Calculated properties

| Formula | Symmetry | Method | Remark | Result | measured |
|---|---|---|---|---|---|
| Li2Mn2GaTe5 | P1 | r2SCAN meta-GGA | - | largest atomic moment 4.25 μB; magnetisation 0.34 T; size of the spin polarisation at Fermi level 100 %; lead of parallel spins over the best other order 31.5 meV per magnetic atom | - |
| Li2Mn9GeO12 | P3m1 | r2SCAN+U | - | largest atomic moment 3.94 μB; magnetisation 0.00 T; lead of parallel spins over the best other order -143 meV per magnetic atom | - |
| NiIn2GaO6 | P-6m2 | r2SCAN meta-GGA | - | largest atomic moment 0.81 μB; magnetisation 0.00 T; lead of parallel spins over the best other order -62 meV per magnetic atom | - |
| orthorhombic SrCoSb2S5 | Cmcm | r2SCAN meta-GGA | - | largest atomic moment 2.27 μB; magnetisation 0.00 T; lead of parallel spins over the best other order -54.5 meV per magnetic atom | - |
| monoclinic CuHfSnO5 | P21/c | r2SCAN+rVV10 | - | largest atomic moment 0.64 μB; magnetisation 0.00 T; lead of parallel spins over the best other order -19 meV per magnetic atom | - |
| monoclinic ZnVO3 | C2/c | r2SCAN+U | the magnetic order is undecided | largest atomic moment 0.82 μB; magnetisation 0.22 T; lead of parallel spins over the best other order 1 meV per magnetic atom | - |
| orthorhombic Co2HfSnO6 | Ibca | r2SCAN+U+rVV10 | - | largest atomic moment 2.62 μB; lead of parallel spins over the best other order -13 meV per magnetic atom | - |
| orthorhombic ZrTiCr2Mn2 | Imm2 | r2SCAN meta-GGA | - | largest atomic moment 2.84 μB; magnetisation 0.01 T; size of the spin polarisation at Fermi level 7 % | - |
| LiNbO3-type LiOsO3 | R3c | r2SCAN meta-GGA | - | largest atomic moment 1.03 μB; magnetisation 0.00 T; lead of parallel spins over the best other order -229 meV per magnetic atom | - |
| monoclinic Pt2IrO6 | P21/c | r2SCAN meta-GGA | - | largest atomic moment 0.25 μB; magnetisation 0.00 T; size of the spin polarisation at Fermi level 0.00 %; lead of parallel spins over the best other order -12 meV per magnetic atom | - |
| CuIn2GeO6 | P21/c | r2SCAN meta-GGA | - | largest atomic moment 0.66 μB; magnetisation 0.00 T; lead of parallel spins over the best other order -7 meV per magnetic atom | - |
| hexagonal MgMn3O4 | P63mc | r2SCAN+U | - | largest atomic moment 4.04 μB; magnetisation 0.00 T; lead of parallel spins over the best other order -106 meV per magnetic atom | - |
| TaCo3CuAs4 | R3m | r2SCAN+rVV10 | - | largest atomic moment 1.56 μB; magnetisation 0.00 T; size of the spin polarisation at Fermi level 0.00 %; lead of parallel spins over the best other order -28 meV per magnetic atom | - |
| FeIr3 | P63/mmc | r2SCAN meta-GGA | - | largest atomic moment 3.17 μB; magnetisation 0.00 T; size of the spin polarisation at Fermi level 0.00 %; lead of parallel spins over the best other order -68 meV per magnetic atom | - |
| Mg2CoSe3 | P4/nmm | r2SCAN+rVV10 | - | largest atomic moment 1.77 μB; magnetisation 0.00 T; size of the spin polarisation at Fermi level 0.00 %; lead of parallel spins over the best other order -74 meV per magnetic atom | - |
| monoclinic LaNiInRuO6 | P21 | r2SCAN+U | - | largest atomic moment 1.65 μB; magnetisation 0.00 T; lead of parallel spins over the best other order -38 meV per magnetic atom | - |
| Ca3MoO5 | P21/c | r2SCAN meta-GGA | - | largest atomic moment 0.97 μB; magnetisation 0.00 T; lead of parallel spins over the best other order -11 meV per magnetic atom | - |
| cubic CaNiPd6 | Fm-3m | r2SCAN meta-GGA | - | largest atomic moment 1.26 μB; magnetisation 0.00 T; size of the spin polarisation at Fermi level 0.00 %; lead of parallel spins over the best other order -71 meV per magnetic atom | - |
| monoclinic CuPd2F6 | P21/c | r2SCAN meta-GGA | - | largest atomic moment 1.32 μB; magnetisation 0.00 T; lead of parallel spins over the best other order -67 meV per magnetic atom | - |
| ZrTa2Ge3 | P-6m2 | r2SCAN meta-GGA | the magnetic order is undecided | largest atomic moment 0.39 μB; magnetisation 0.12 T; size of the spin polarisation at Fermi level 31 %; lead of parallel spins over the best other order 0.0 meV per magnetic atom | - |
| FeRu(BO3)2 | R-3 | r2SCAN+U | - | largest atomic moment 4.03 μB; magnetisation 0.51 T; lead of parallel spins over the best other order 3.4 meV per magnetic atom | - |
| triplite LiFe(SO4)F | - | r2SCANh | - | largest atomic moment 3.37 μB; magnetisation 0.00 T; lead of parallel spins over the best other order -4 meV per magnetic atom | - |
| triclinic NiCO3·5H2O | P-1 | r2SCAN+rVV10 | - | largest atomic moment 1.69 μB; magnetisation 0.00 T; lead of parallel spins over the best other order -2 meV per magnetic atom | - |
| schafarzikite-type CoSb2O4 | - | HSE06 hybrid DFT | - | largest atomic moment 2.62 μB; magnetisation 0.32 T; lead of parallel spins over the best other order 1 meV per magnetic atom | ordered moment = 3.73 μB (for Co) |
| monoclinic Ni2Sc2O5 | C2 | r2SCAN+U | - | largest atomic moment 1.69 μB; magnetisation 0.00 T; lead of parallel spins over the best other order -48 meV per magnetic atom | - |
| triclinic Ba2Ru2ZnSb4 | P-1 | r2SCAN meta-GGA | - | largest atomic moment 0.36 μB; magnetisation 0.00 T; size of the spin polarisation at Fermi level 0.00 % | - |
| tetragonal ScTi2VRu8Ge3As | P4/mmm | r2SCAN meta-GGA | - | largest atomic moment 1.06 μB; magnetisation 0.00 T; size of the spin polarisation at Fermi level 0.00 %; lead of parallel spins over the best other order -6 meV per magnetic atom | - |
| monoclinic VCr2CoAs3 | C2/m | r2SCAN+rVV10 | the magnetic order is undecided | largest atomic moment 2.92 μB; magnetisation 0.24 T; size of the spin polarisation at Fermi level 23 %; lead of parallel spins over the best other order -80 meV per magnetic atom | - |
| orthorhombic TiMn3RuP4 | Cmcm | r2SCAN+rVV10 | the magnetic order is undecided | largest atomic moment 2.97 μB; magnetisation 0.00 T; size of the spin polarisation at Fermi level 0.00 %; lead of parallel spins over the best other order -56 meV per magnetic atom | - |
| triclinic CuNi2CrO6 | P1 | r2SCAN+U | the magnetic order is undecided | largest atomic moment 1.68 μB; magnetisation 0.25 T; size of the spin polarisation at Fermi level 24 % | - |
| trigonal TiCoNi2Sb4 | P3m1 | r2SCAN+rVV10 | - | largest atomic moment 0.49 μB; magnetisation 0.00 T; size of the spin polarisation at Fermi level 2 %; lead of parallel spins over the best other order 6 meV per magnetic atom | - |
| monoclinic BaCuFeF6 | P21/c | r2SCAN+U | the magnetic order is undecided | largest atomic moment 3.55 μB; magnetisation 0.00 T; lead of parallel spins over the best other order 0.0 meV per magnetic atom | - |